DFT results

ZrTi2 (P6/mmm) | DFT-PBEsol | volume: 18.6 Å³ per atom
Ta3NbO10 (Amm2), -3.6% biaxial strain in the (001) plane | PET-OMAD-S+D3(BJ) (machine-learned potential) | volume: 16.1 Å³ per atom
TiW3 (Ama2) | MACE-MPA-0 (machine-learned potential) | volume: 16.2 Å³ per atom
Mg4SSeTe2 (Pmm2) | DFT (LDA) | volume: 28.3 Å³ per atom
CoFe (Cmmm), +2.25% uniaxial strain parallel to [001] | DFT-PBEsol | volume: 11.1 Å³ per atom; vs observed: unstrained CoFe (Pm-3m): volume 11.66 Å³/atom (diffraction)
zinc-blende ZnS, under biaxial strain of +1.5% in the (001) plane | BLYP | volume: 21.6 Å³ per atom; vs observed: unstrained ZnS (F-43m): volume 19.84 Å³/atom (diffraction)
Ru4SiGe3 (R3) | DFT-PBE | volume: 14.3 Å³ per atom
cadmium germanium nitride (P3m1) | DFT-PBE | volume: 14.1 Å³ per atom